Computed values

Task: estimate the PBEsol result for BaSr2NiO4 [C2/c] (at 7.5 GPa) (remark: without LO-TO splitting).
Answer: highest zone-center phonon 655 cm-1

Q: What does LC-ωPBE give for InS2Sc [P63/mmc]?
A: The calculated band gap is 4.78 eV.

Task: estimate the MACE-MPA-0 (machine-learned potential) result for Cu2NiO4Si [P2/m] (+0.8% uniaxial deformation along [001]).
Answer: lowest optical phonon at the zone centre (negative if imaginary) 98.76 cm⁻¹

Task: estimate the r2SCAN+D3(BJ)-ATM result for AlCWZr [P-3m1].
Answer: formation energy -0.36 eV/atom

Q: What does LDA give for Mo2Se2Te4W [P3m1] ((0001) plane strained biaxially by +2%, remaining dimensions unchanged)?
A: The energy relative to the unstrained cell is 10.15 meV/atom and the mean in-plane stress, positive in tension is 3.496 GPa.

Task: estimate the MACE-MPA-0 (machine-learned potential) result for Li2O4SrTi [I-42m].
Answer: shear modulus (Hill average) 37.74 GPa, Young's modulus (Hill average) 97.36 GPa, elastic constant C11 168.8 GPa, elastic constant C12 49.42 GPa, elastic constant C13 50.58 GPa and elastic constant C33 88.37 GPa

Task: estimate the PBEsol result for AsGa7N2P4 [R3m].
Answer: shear modulus (Hill average) 48.82 GPa, Young's modulus (Hill average) 124.7 GPa, elastic constant C11 156.1 GPa, elastic constant C12 62.94 GPa, elastic constant C13 50.15 GPa and elastic constant C33 201.1 GPa

Q: What does PBEsol give for Ir2O8TaV [Immm] ((001) plane strained biaxially by +1%, remaining dimensions unchanged)?
A: The density of states within about 0.4 eV of the Fermi level is 0.407 states/eV per atom, the spin polarisation near the Fermi level is 30.32 %, the largest spin moment on one atom is 0.909 μB, the energy relative to the unstrained cell is 4.771 meV/atom and the mean in-plane stress, positive in tension is 6.888 GPa.

Q: What does r2SCAN give for AsGa2In2Sb3 [C2]?
A: The density is 5.570 g/cm³, the mean distance to the nearest neighbour is 2.598 Å, the lattice constant a is 13.83 Å, the lattice constant b is 6.244 Å, the lattice constant c is 6.241 Å and the β of the conventional cell is 116.5 °.

Q: What does MACE-MPA-0 (machine-learned potential) give for NiSi2 (nickel disilicide) [Fm-3m] (remark: without LO-TO splitting)?
A: The highest zone-center phonon is 269 cm-1.

Q: What does PBEsol give for ZrTi3N2 [Amm2]?
A: The formation energy is -1.41 eV/atom.

Task: estimate the r2SCAN result for ordered AgCl0.75Br0.25 [I-42m] (-0.75% uniaxial deformation along [001]).
Answer: mean electronic relative permittivity 3.638 and long-wavelength refractive index (mean over directions) 1.907

Task: estimate the r2SCAN result for Al2Ga2O8Si [C2/m].
Answer: mean distance from Al to its 4 nearest neighbours 1.883 Å and mean distance from Ga to its 4 nearest neighbours 1.831 Å

Task: estimate the vdW-DF2 result for BiK2PbSb [Ima2].
Answer: volume 46.2 Å³/atom

Task: estimate the PBEsol result for TiP-type ZrAs [P63/mmc] (at 2.5 GPa).
Answer: resistivity at 300 K 29.0 μΩ cm
Experiment gives ZrAs (P63/mmc) at ambient pressure a resistivity of 393 μΩ cm (powder, 300 K, four-lead).

Q: What does PET-OMAD-S (machine-learned potential) give for AlMoV2 [P42/mmc]?
A: The formation energy is -0.18 eV/atom.

Q: What does HSE06 give for TiCuAl3 [I4mm]?
A: The volume is 15.0 Å³/atom.

Task: estimate the r2SCAN+rVV10 result for S2Sb2Se [R-3m] (biaxial ε∥ = -0.75%, (0001) plane) (remark: doubtful).
Answer: energy relative to the unstrained cell 1.068 meV/atom

Task: estimate the r2SCAN result for S2Se5Sn4Te [P3m1].
Answer: density of states within about 0.4 eV of the Fermi level 0.149 states/eV per atom

Task: estimate the SevenNet-l3i5+D3(BJ) (machine-learned potential) result for Cu2GeS3TeZn [Cm] ([001]–[010] shear strain: +3%).
Answer: energy relative to the unstrained cell 1.247 meV/atom and shear stress 0.667 GPa

Task: estimate the r2SCAN result for BiCo4In4Sb3 [P-43m] (remark: without LO-TO splitting).
Answer: highest zone-center phonon 194 cm-1

Task: estimate the PBEsol+DMFT result for CrCu2Pd [P4/mmm].
Answer: calculated band gap 0.00 eV

Task: estimate the r2SCAN result for LaNiIn2Si [Imm2] (on the lattice of LaPdIn2Si).
Answer: lowest optical phonon at the zone centre (negative if imaginary) -38.15 cm⁻¹

Q: What does HSE06 give for BeCd2MgSeTe3 [Cm]?
A: The calculated band gap is 2.12 eV.

Q: What does LDA give for Nb5Ti [P-6m2]?
A: The calculated band gap is 0.00 eV.

Task: estimate the PBEsol result for Be2CdHgTe4 [I-4].
Answer: volume 27.3 Å³/atom

Q: What does MACE-MPA-0 (machine-learned potential) give for AgCdCsO2 [C2/m] (using the CsNaCdO2 cell parameters)?
A: The lowest optical phonon at the zone centre (negative if imaginary) is 27.79 cm⁻¹.

Q: What does r2SCAN+rVV10 give for MoTaTiW [Pm]?
A: The volume is 16.3 Å³/atom.

Q: What does optB88-vdW give for ordered Na2Se0.5S0.5 [P4/mmm] (remark: doubtful: it includes the strain energy of another functional's geometry)?
A: The energy of mixing from Na2S and Na2Se in the Fm-3m structure is 1.565 meV/atom.

Task: estimate the PET-OMAD-S (machine-learned potential) result for HfP2ScV2 [I4mm] (remark: without LO-TO splitting).
Answer: highest zone-center phonon 365 cm-1

Q: What does r2SCAN+rVV10 give for As2Bi4S3 [P-3m1]?
A: The hole mass (harmonic mean over directions) is 0.257 m_e.

Task: estimate the PBEsol result for Ta2VW [P4/mmm].
Answer: formation energy -0.03 eV/atom